Simulation summary

tetragonal sodium thallium mercury fluoride (NaTlHgF6) [I4mm, No. 107] | r2SCAN | calculated band gap 0.7 eV
SrPdO2 [P4/mmm] | HSE06 | calculated band gap 0.4 eV
PdCuZn2 [Pmmn] | r2SCAN | calculated band gap 0.0 eV
tetragonal lutetium scandium gallium oxide (Lu5ScGa10O24) [I-4c2, No. 120] | r2SCAN | calculated band gap 4.1 eV
TlSn2F5 [P21/m] | HSE06 | calculated band gap 4.1 eV
cubic ordered Cd0.25Zn0.75Se [P-43m, No. 215] | r2SCAN | calculated band gap 1.6 eV; vs observed: Cd0.25Zn0.75Se (alloy, F-43m): band gap 2.46 eV (film, 15 K, photoluminescence)
Ca2BeF6 [C2/c] | HSE06 | calculated band gap 9.9 eV
wurtzite BeTe [P63mc, No. 186] | HSE06 | calculated band gap 2.9 eV; vs observed: BeTe (F-43m): band gap 2.8 eV
gamma-Na2MoO4 | PBEsol | calculated band gap 4.1 eV; vs observed: Na2MoO4 (Fd-3m): optical gap 4.57 eV (absorption edge from [F(R)hv]^2 plot, UV-Vis diffuse reflectance)
tetragonal strontium lead fluoride (SrPbF4) [P4/nmm, No. 129] | r2SCAN+rVV10 | calculated band gap 4.9 eV
monoclinic iron cobalt nickel phosphide (FeCoNi2P2) [P21/m, No. 11] | r2SCAN | calculated band gap 0.0 eV
monoclinic hafnium telluride (HfTe3) [P21/m, No. 11] | rev-vdW-DF2 | calculated band gap 0.0 eV
trigonal YMgGeI [P3m1, No. 156] | r2SCAN | calculated band gap 0.8 eV
NaAlF4 [Cmcm] | DD-r2SCANH | calculated band gap 13.8 eV
cubic intermetallic LaNi4In [F-43m, No. 216] | r2SCAN | calculated band gap 0.0 eV
monoclinic HgGa2Se2S2 [C2, No. 5] | HSE06+D3 | calculated band gap 2.3 eV
hexagonal titanium technetium germanide (TiTcGe) [P-62m, No. 189] | BEEF-vdW | calculated band gap 0.0 eV
Na2ScBr4F [I4/m] | r2SCAN+rVV10 | calculated band gap 3.8 eV
rhombohedral sodium lithium molybdenum oxide (NaLiMoO4) [R-3, No. 148] | r2SCAN | calculated band gap 5.0 eV
triclinic B4O5S [P-1, No. 2] | DD-r2SCANH | calculated band gap 8.0 eV
NaCuO2 [Cmcm] | HSE06 | calculated band gap 2.5 eV
monoclinic ordered Rb0.25K0.75O [C2, No. 5] | HSE06 | calculated band gap 4.1 eV
tetragonal zirconium vanadium arsenide (Zr3V2As3) [P4/nmm, No. 129] | r2SCAN+rVV10 | calculated band gap 0.0 eV
Sc2CO [I41/amd] | HSE06+D3 | calculated band gap 0.0 eV